First-principles data

formula; space group; system; method; remark; result; measured
hexagonal GaTe; P6_3/mmc; -; DFT (PBEsol); -; "theoretical largest energy gap near the Fermi level 0.335 eV; theoretical energy of the lowest unoccupied state relative to the highest occupied state 0.335 eV"; GaTe (P63/mmc): smallest direct gap = 1.45 eV (film, optical transmission)
LaPd6Cu6; C2/m; neutral Pd vacancy (site 2 of 3), 26-atom cell; r2SCAN+SOC; -; density of states within about 0.4 eV of the Fermi energy 0.310 states/eV per atom; -
Al4CdP4Se; R3m; -; r2SCAN meta-GGA; -; "theoretical largest energy gap near the Fermi level 1.865 eV; theoretical energy of the lowest unoccupied state relative to the highest occupied state 1.865 eV"; -
V2UO6; P-31m; neutral krypton interstitial (Kr_i), cell size N_atoms = 27; rVV10+U; doubtful; "density of states within about 0.4 eV of the Fermi energy 0.394 states/eV per atom; near-E_F spin polarization 84.31 %"; -
Sn6AuPd3; R-3m; (11-20) facet, 6.6 Å thick film; DFT (PBEsol); -; surface energy σ 0.81 J m-2; -
CrFeCo4Al2; R-3m; Cd substituting for Al, 25% Cd; r2SCAN meta-GGA; -; "density of states within about 0.4 eV of the Fermi energy 0.753 states/eV per atom; near-E_F spin polarization 14.90 %; total spin magnetic moment of the cell 16.55 μ_B; max. atomic spin moment m_s 2.884 μ_B"; -
Co4ScY3Mg6; Cm; -; HSEsol+SOC; doubtful: it includes the strain energy of another functional's geometry; formation energy referenced to the Cmmm phases of Mg3Y2Co2 and Mg3Sc2Co2 10.43 meV atom⁻¹; -
FeScSi; P4/nmm; (100) facet, 9.7 Å thick film; rMS-RPBEl; doubtful: it includes the strain energy of another functional's geometry; surface energy σ 2.01 J m-2; -
Cd8ZrTi3O16; P2; -; DFT-LDA; doubtful: it includes the strain energy of another functional's geometry; formation energy -2.18 eV per atom; -
InNaAs; P-1; -; HSE06 hybrid DFT; -; mean atomic volume 27.1 A^3/atom; -
Lu2SiGeO7; Cm; -; DFT (PBEsol); -; formation energy -2.98 eV per atom; -
WMoS4; -; Sc substituting for Mo in a sheet, 1 in 6; DFT (PBEsol); -; workfunction 5.76 eV; -
Ir2Ta3Zr3; R32; -; r2SCAN meta-GGA; -; "density 13.64 g/cm^3; mean nearest-neighbour (NN) spacing 2.698 Å; lattice parameter a 7.466 Å; unit cell dimension c 9.086 Å; avg. distance from Zr to its 14 NNs 3.066 Å; avg. distance from Ta to its 14 NNs 3.056 Å"; -
Ga4BaO7; P6_3/m; -; r2SCAN-L; -; m_e* 0.31 m0; -
PdLi2Br6; P-31m; two-dimensional (2D) nanosheet, 1L; DFT-LDA; -; formation energy -1.12 eV per atom; -
MoTiSi; Pnma; (001) facet, 12.0 Å thick film; r2SCAN meta-GGA; -; surface energy σ 2.55 J m-2; -
Cr8BC3; P422; -; TPSS; doubtful: it includes the strain energy of another functional's geometry; formation energy referenced to the I4/mcm phases of Cr2B and Cr2C 1.751 meV atom⁻¹; -
Ga4Zn3PtLa2; P-4m2; neutral interstitial zinc (Zn_i), cell size N_atoms = 30; r2SCAN meta-GGA; -; density of states within about 0.4 eV of the Fermi energy 0.344 states/eV per atom; -
Au4Ta; I4/mmm; -; HSE06 hybrid DFT; doubtful: it includes the strain energy of another functional's geometry; formation energy -0.04 eV per atom; -
Ta2ReS5Se; Cm; neutral S interstitial, 36-atom cell, from the pure elements; rVV10; -; defect formation enthalpy ΔH_f 2.04 eV; -
Sn3GeS4Se4; Pm; -; rVV10; -; formation energy -0.33 eV per atom; -
Al3CoLa3Si2; P-62m; (10-10) facet, 18.4 Å thick film; DFT-LDA; -; density of states within about 0.2 eV of the Fermi energy 0.518 states/eV per atom; -
BeCd2Mg3S3Te3; Cm; -; rSCAN; doubtful: it includes the strain energy of another functional's geometry; formation energy -0.97 eV per atom; -
Ga2Si2O7; C2/m; -; r2SCAN meta-GGA; -; "hole eff. mass (directional harmonic avg.) 1.622 m0; arithmetic mean of the Voigt and Reuss shear moduli 40.52 GPa; modulus of elasticity (Hill average) 113.5 GPa; ν_H 0.401; isotropic aggregate V_P 7.409 km s⁻¹; polycrystalline shear wave velocity 3.015 km s⁻¹"; -